Computed values

[B3LYP] palladosilicide (palladium silicide): E_f = -0.65 eV atom⁻¹; vs experimental value: formation enthalpy -240 kJ/mol (298 K)
[LDA] β-thorium disilicide: E_f = -0.66 eV atom⁻¹; vs experimental value: formation enthalpy -174.1 kJ/mol (hexagonal, 298 K)
[r2SCANh] C-type yttria: elastic stiffness c33 = 227 GPa, elastic stiffness c44 = 76.4 GPa, elastic stiffness c66 = 76.4 GPa; vs experimental value: C44 74.6 GPa (single crystal, 295 K, Brillouin spectroscopy)
[revPBE] orthorhombic bismuth tantalate: lattice constant a = 5.789 Å, b lattice parameter = 12.000 Å, unit-cell edge length c = 5.085 Å; vs experimental value: a = 5.638, b = 11.773, c = 4.961 Å (diffraction, on the paper's own axes)
[HSE06+D3] rubidium lead chloride (RbPb2Cl5) in P21/c: theoretical band gap = 4.59 eV; vs experimental value: band gap 4.83 eV (monoclinic)
[HSE06] cubic cadmium indium sulfide: lattice constant a = 10.899 Å; vs experimental value: a = 10.797 Å
[PET-MAD (a learned potential that was trained on r2SCAN), at its own relaxed structure and not DFT's] PbCl2-type stannous chloride: E_f = -1.15 eV atom⁻¹; vs experimental value: formation enthalpy -325.1 kJ/mol (298 K, tabulated standard enthalpy of formation)
[optB86b-vdW] Heusler Ru2MnGe: lattice constant a = 5.964 Å; vs experimental value: a = 5.985 Å (L21, 298 K)
[vdW-DF-cx] lithium azide (LiN3) in C2/m: E_f = -0.21 eV atom⁻¹; vs experimental value: formation enthalpy 10.8 kJ/mol, or 0.028 eV/atom (298 K)
[GGA-PBEsol] gamma-indium monoselenide in R3m: cell volume per atom = 29.3 Å^3/atom
[B3LYP] intermetallic Re2Al in I4/mmm: cell volume per atom = 14.5 Å^3/atom
[rev-vdW-DF2] europium cadmium phosphide (EuCd2P2) in P-3m1: Eu spin moment = 6.74 μ_B
[r²SCAN] calcium fluoride (CaF2) in Fm-3m (remark: without LO-TO splitting): maximum zone-center phonon frequency (no LO-TO splitting) = 328 1/cm; vs experimental value: highest zone-centre phonon 320 cm⁻¹ (fluorite, Raman spectroscopy)
[vdW-DF-cx] rock-salt calcium sulfide in Fm-3m: Γ-point TO mode frequency = 234 1/cm; vs experimental value: zone-centre TO phonon 229 cm⁻¹
[HSEsol] CaZnOS in P63mc: E_f = -2.03 eV atom⁻¹
[HSE06] Ce1 Cl1 O4 W1 in Pc: theoretical band gap = 3.07 eV
[HSE06] tetragonal dimanganese antimonide: E_f = -0.21 eV atom⁻¹; vs experimental value: formation enthalpy -7.8 kcal/mol (298 K)
[rVV10] rock-salt barium selenide: lattice constant a = 6.659 Å; vs experimental value: a = 6.6 Å
[SCAN] dhcp La in P63/mmc: cell volume per atom = 37.1 Å^3/atom; vs experimental value: volume 37.42 Å³/atom (diffraction)
[AM05] beta-silver molybdate (remark: without LO-TO splitting): maximum zone-center phonon frequency (no LO-TO splitting) = 840 1/cm; vs experimental value: highest zone-centre phonon 872 cm⁻¹ (powder, 295 K, micro-Raman)
[optB86b-vdW] hP12-tungsten diboride in P63/mmc: E_f = -0.33 eV atom⁻¹
[revPBE+D3] potassium borohydride (KBH4) in P42/nmc: theoretical smallest direct gap = 6.35 eV
[evGW0] cesium antimony bromide (Cs3Sb2Br9) in P-3m1, on the r2SCAN+rVV10 structure: theoretical smallest direct gap = 3.33 eV; vs experimental value: band gap 2.36 eV (trigonal)
[r2SCAN+D4] cubic barium zirconate: cell volume per atom = 14.8 Å^3/atom; vs experimental value: volume 14.73 Å³/atom (diffraction)